At the r2SCAN+rVV10 level, ordered CuI0.5Cl0.5 in I-42d shows a volume of 23 Å³/atom.
According to DFT (r2SCAN), PdIr2Rh2 in I4/mmm has a volume of 14 Å³/atom.
At the r2SCAN+rVV10 level, PtRb2As2 in Cmcm shows a volume of 30 Å³/atom.
According to r2SCAN+rVV10, CsCl-type RuSi in Pm-3m has a volume of 12 Å³/atom.
At the DFT (r2SCAN) level, Ti5Ta2C2N6 in P1 shows a volume of 10 Å³/atom.
At the DFT (PBEsol) level, MoNbTiB6 in P-6m2 shows a volume of 9 Å³/atom.
At the DFT (r2SCAN) level, SrCa2Pd in Cmcm shows a volume of 34 Å³/atom.
According to DFT (r2SCAN), epsilon-HfH2 in I4/mmm has a volume of 9 Å³/atom. In experiments on it, the volume is 8.77 Å³/atom (diffraction).
According to DFT (r2SCAN), KPt2P in P4/nmm has a volume of 23 Å³/atom.
According to DFT (r2SCAN), Na2SiTeO6 in P-1 has a volume of 11 Å³/atom.
At the r2SCAN+rVV10 level, ZrPbSi2O8 in C2/m shows a volume of 11 Å³/atom.
At the DFT (LDA) level, Al3BO6 in P21 shows a volume of 8 Å³/atom.
At the DFT (PBEsol) level, ReW3GeAs5 in Cm shows a volume of 17 Å³/atom.
According to DFT (r2SCAN), IrGa3 in P63/mmc has a volume of 16 Å³/atom.
According to DFT (PBEsol), CaThGe3 in Immm has a volume of 23 Å³/atom.
According to DFT (r2SCAN), Co2TlAs2 in I4/mmm has a volume of 19 Å³/atom.